Task: estimate the r²SCAN result for YbGaAl (P63/mmc).
Answer: bulk modulus 62 GPa

Q: What does r2SCAN+U give for LiFe2O3 (Cc)?
A: The volume is 10.9 Å³ per atom.

Q: What does GGA-PBE give for GdRbTe2 (R-3m)?
A: The theoretical least direct gap is 0.95 eV.

Task: estimate the GW (G₀W₀@HSE06) result for SrOsO6H2 (P1) (start: HSE06).
Answer: theoretical band gap 4.23 eV

Task: estimate the r²SCAN result for LiGe (P4/mmm).
Answer: formation energy -0.26 eV per atom

Q: What does GGA-PBE give for Th2O9As2 (C2/m)?
A: The formation energy is -2.47 eV per atom.

Q: What does HSE give for SiAs (P6_3/mmc)?
A: The theoretical least direct gap is 2.42 eV.
In experiments on SiAs (C2/m), the band gap is 1.45 eV (powder, diffuse reflectance).

Task: estimate the HSE result for LuO2H (P2_1/c).
Answer: theoretical least direct gap 5.96 eV and density 8.36 g/cm³

Q: What does r²SCAN give for Rh4SrKAs4 (P4/mmm)?
A: The formation energy is -0.79 eV per atom.

Q: What does r²SCAN give for Mn5Sb2O12 (R-3)?
A: The largest atomic moment is 4.16 μB, the magnetisation is 0.00 T and the lead of parallel spins over the best other order is -43 meV per magnetic atom.

Task: estimate the HSE result for NbBr4 (Cmce).
Answer: theoretical least direct gap 1.35 eV

Task: estimate the GGA-PBE result for MgSnB2O6 (R-3).
Answer: formation energy -2.28 eV per atom

Q: What does r²SCAN give for TlAgHgTeSe (Pnma)?
A: The density is 8.10 g/cm³, the energy above competing phases is 33 meV/atom and the cohesive energy is 2.28 eV/atom.

Q: What does GGA-PBE give for Sn3Y5 (P6_3/mcm)?
A: The volume is 28.7 Å³ per atom.
Measurements on it find a volume of 28.03 Å³/atom (diffraction).

Task: estimate the HSEsol result for NbS4 (C2/m) (no spin).
Answer: volume 25.1 Å³ per atom

Q: What does r2SCAN+rVV10 give for Ni2Mn (I4/mmm)?
A: The volume is 11.2 Å³ per atom.

Q: What does HSE give for In2CuAgS4 (I-4)?
A: The volume is 23.1 Å³ per atom.

Task: estimate the r2SCAN+U result for CoWCl5 (Cmme).
Answer: theoretical least direct gap 3.11 eV

Task: estimate the r2SCAN+D3 result for LuOI (P4/nmm).
Answer: volume 22.6 Å³ per atom
Measurements on it find a volume of 22.80 Å³/atom (293 K, diffraction).

Q: What does r2SCAN+rVV10 give for VSbO4 (P2_1/m)?
A: The density is 4.30 g/cm³ and the cohesive energy is 5.28 eV/atom.
Experimentally, VSbO4 (P42/mnm) has a density of 5980 kg/m³.

Task: estimate the HSE06+D3 result for BaPb2I6 (R-3m).
Answer: magnetic moment 0.00 μB per atom

Task: estimate the r2SCAN+U fit to orders result for MnRb2F5 (P4/mmm).
Answer: Curie-Weiss temperature by the fit to orders -170 K
In the lab, it shows a Curie-Weiss temperature of -400 K (magnetic susceptibility).

Task: estimate the r2SCAN+U result for Fe2MgF7 (P1) (remark: the magnetic order is undecided).
Answer: magnetic moment 0.00 μB per atom

Q: What does HSE give for Be2MgH6 (C2)?
A: The volume is 11.8 Å³ per atom.

Q: What does r2SCAN+U give for VKCl3 (Pnma)?
A: The formation energy is -1.89 eV per atom.
In experiments on VKCl3 (phase not stated), the formation enthalpy is -235.1 kcal/mol.

Q: What does HSE give for ScAsO4 (I41/a)?
A: The theoretical band gap is 5.61 eV.

Q: What does r2SCAN+rVV10 give for LaCN2I (P2_1/m)?
A: The formation energy is -1.13 eV per atom.

Q: What does r²SCAN give for Sc2BaSe4 (Cmcm)?
A: The magnetic moment is 0.00 μB per atom.

Task: estimate the r²SCAN result for MoVCrO7 (P-1).
Answer: magnetic moment 0.00 μB per atom

Task: estimate the r2SCAN+U result for CrFe4Ba3O12 (R3).
Answer: largest atomic moment 3.70 μB, magnetisation 0.00 T and lead of parallel spins over the best other order -318 meV per magnetic atom

Task: estimate the r²SCAN result for FeGe (I-4m2).
Answer: density 7.01 g/cm³, energy above competing phases 389 meV/atom, cohesive energy 3.93 eV/atom and states at Fermi level 0.47 per eV per atom

Task: estimate the r2SCAN+rVV10 result for EuRbBr3 (Pnma).
Answer: formation energy -2.19 eV per atom